compound & space group & case & theory & remark & result & measured \\
\hline
SnTiO4 & Cc & - & PBEsol & - & electron band mass 3.87 m_e & - \\
monoclinic SnTi$_{2}$Sr$_{2}$O$_{8}$ & #12 & - & r²SCAN & doubtful & electron band mass 2.46 m_e & - \\
tetragonal Co$_{3}$FeTi$_{4}$ & #123 & - & r²SCAN & doubtful & theoretical density 6.611 g/cc; average nearest-neighbor distance 2.574 Å; a-axis lattice constant 2.985 Å; unit-cell parameter c 11.96 Å; average distance from the Co site to its 12 nearest neighbors 2.722 Å & - \\
CsUCuSe3 & Cmcm & - & PBEsol & - & distance from uranium to the furthest atom in its first coordination sphere 2.808 Å & - \\
V5Pd & P4/mmm & -0.8% biaxial strain in the (001) plane & r²SCAN & - & a-axis lattice constant 2.977 Å; unit-cell parameter c 9.105 Å; theoretical density 7.431 g/cc; average nearest-neighbor distance 2.556 Å; d$_{min}$(V–first shell) 2.515 Å; distance from vanadium to the furthest atom in its first coordination sphere 2.977 Å & - \\
tetragonal Ni$_{2}$PdRhGe$_{2}$ & #99 & - & r²SCAN & - & density of states N(E) averaged over approximately E$_{F}$ ± 0.2 eV 0.381 states/eV per atom & - \\
zircon VScO$_{4}$ & - & +3% biaxial strain in the (001) plane, other dimensions held & HSE06 & - & calculated minimum vertical band gap 4.234 eV; E$_{strained}$ − E$_{unstrained}$ 19.60 meV atom⁻¹; avg. in-plane stress (+ = tension) 8.425 GPa & unstrained VScO4 (I41/amd): optical gap = 3.49 eV (77 K, lowest band of the luminescence excitation spectrum) \\
orthorhombic HgYCsSe$_{3}$ & #63 & +0.75% uniaxial strain along [010] & HSE06 & - & calculated E$_{g}$ 2.36 eV & unstrained HgYCsSe3 (Cmcm): band gap = 2.54 eV (single crystal, (001) face, single-crystal optical absorption) \\
Ti6Ga2O & Fm-3m & - & PBEsol & - & incompressibility 149 GPa & - \\
tetragonal CoIr$_{9}$Ru$_{2}$ & #123 & +2.4% biaxial strain in the (001) plane & PBEsol & - & density of states N(E) averaged over approximately E$_{F}$ ± 0.4 eV 1.072 states/eV per atom; spin polarisation near the Fermi level -0.28 %; E$_{strained}$ − E$_{unstrained}$ 30.00 meV atom⁻¹; avg. in-plane stress (+ = tension) 14.29 GPa & - \\
monoclinic Pd$_{3}$Cu$_{2}$AuPt$_{2}$ & #12 & +3.6% uniaxial strain along [010] & PBEsol & - & V/N 14.4 A^3/atom & - \\
trigonal Hf$_{9}$Mg$_{2}$CaO$_{3}$ & #164 & - & LDA & - & density of states N(E) averaged over approximately E$_{F}$ ± 0.4 eV 0.748 states/eV per atom & - \\
tetragonal Ga$_{2}$CuPtSr & #129 & +1% biaxial strain in the (001) plane & PBEsol & doubtful & density of states N(E) averaged over approximately E$_{F}$ ± 0.2 eV 0.508 states/eV per atom & - \\
Y5ScPt3Pd3 & Imm2 & - & r²SCAN & - & density of states N(E) averaged over approximately E$_{F}$ ± 0.4 eV 0.567 states/eV per atom & - \\
orthorhombic YGe$_{3}$ & #63 & +2% biaxial strain in the (100) plane & HSE06 & - & calculated E$_{g}$ 0.00 eV & - \\
monoclinic HgMg$_{2}$Se$_{2}$Te & #8 & - & HSE06 & - & calculated minimum vertical band gap 1.927 eV & - \\